formula  space group  case  functional  remark  result  experiment
MgPd5Sn  P4/mmm  -  DFT (r2SCAN)  -  elastic constant C33 161.5 GPa; elastic constant C44 66.46 GPa; Poisson's ratio (Hill average) 0.369; longitudinal speed of sound in a polycrystal 4.437 km/s; transverse speed of sound in a polycrystal 2.023 km/s; elastic Debye temperature 264.5 K  -
V3Mo4  I4/mmm  +1.5% biaxial strain in the (110) plane, other dimensions held  PET-OMAD-S (machine-learned potential)  -  energy relative to the unstrained cell 9.337 meV/atom; mean in-plane stress, positive in tension 6.764 GPa  -
ScInSi2  P-3m1  -  N12  -  volume 18.5 Å³ per atom  -
Ag2HgSnS4  Ama2  -  PBE0  -  calculated smallest direct gap 1.339 eV  Ag2HgSnS4 (wurtzite-stannite, Pmn21): band gap 1.32 eV
CeZnPb  P63/mmc  -  DFT (PBEsol)  -  spin polarisation near the Fermi level 68.27 %; largest spin moment on one atom 0.723 μB  -
TiNb2Ru4Al  R-3m  -  PET-OMat-S (machine-learned potential)  -  lowest optical phonon at the zone centre (negative if imaginary) 122.2 cm⁻¹  -
LaPS  Pnma  +3% uniaxial strain along [100]  DFT (PBEsol)  -  calculated band gap 0.26 eV  -
FeRh4Zn2Sn  P4/mmm  -  MACE-MPA-0 (machine-learned potential)  -  formation energy -0.38 eV per atom  -
Mn2Ti3AlS8  R-3m  -  PET-OMat-S (machine-learned potential)  -  volume 19.0 Å³ per atom  -
Ga4Al3P6As  R3m  -1% biaxial strain in the (10-10) plane  DFT (r2SCAN)  -  hole mass (harmonic mean over directions) 0.341 m_e; energy relative to the unstrained cell 2.506 meV/atom; mean in-plane stress, positive in tension -1.893 GPa  -
NaTiS2  P-3m1  -  PET-MAD-S 1.6 (machine-learned potential)  -  volume 18.0 Å³ per atom  NaTiS2 (R-3m): volume 17.87 Å³/atom (diffraction)
Co2NiIrAl4  Pmm2  -  DFT (LDA)  -  density of states within about 0.2 eV of the Fermi level 0.574 states/eV per atom; largest spin moment on one atom 0.002 μB  -
Al2Cu  I4/mmm  -  N12-SX  -  density of states within about 0.2 eV of the Fermi level 0.297 states/eV per atom; mean Fermi velocity 12.86 10⁵ m/s  -
Pt2ZrTeSe5  Cm  -  DFT (PBEsol)  -  density 7.779 g/cm³; mean distance to the nearest neighbour 2.536 Å; lattice constant a 6.307 Å; lattice constant b 11.04 Å; lattice constant c 6.448 Å; β of the conventional cell 107.4 °  -
NbMoTe4  P-3m1  +1% biaxial strain in the (0001) plane  rev-vdW-DF2  -  volume 26.3 Å³ per atom  -
CoAl2SeO8  Cmmm  on the lattice of CoAl2TeO8  HSEsol  -  magnetic moment 0.08 μB per atom  -
GdTe2  P4/nmm  +2% uniaxial strain along [001]  WC  -  spin polarisation near the Fermi level -79.61 %; largest spin moment on one atom 6.878 μB  -
Sc6YGaN8  C2  -  DFT (PBEsol)  -  volume 11.4 Å³ per atom  -
Gd2Ni8GaGe  Immm  -  DFT (r2SCAN)  -  density of states within about 0.4 eV of the Fermi level 0.617 states/eV per atom; spin polarisation near the Fermi level 7.08 %; largest spin moment on one atom 7.078 μB  -
Zr3CrAl2C2  P3m1  -  SevenNet-0 (machine-learned potential)  -  bulk modulus 125 GPa  -
C12H14N4O2  P21/c  at 1.5 GPa  HSE06+D3  -  calculated band gap 4.15 eV  -
In3B2AsSb4  Imm2  -  DFT (PBEsol)  -  reflectance at 589 nm 39.31 %; refractive index at 589 nm 3.730; extinction coefficient at 589 nm 1.487; refractive index at 193 nm 0.916; extinction coefficient at 193 nm 2.320  -
SnTiBr6  Fm-3m  -  MGGAC  doubtful  electron effective mass 3.21 electron masses  -
Sr3Bi2Se6  R-3m  +2.4% uniaxial strain along [1-100]  HSE06+D3(BJ)  -  calculated smallest direct gap 1.176 eV  -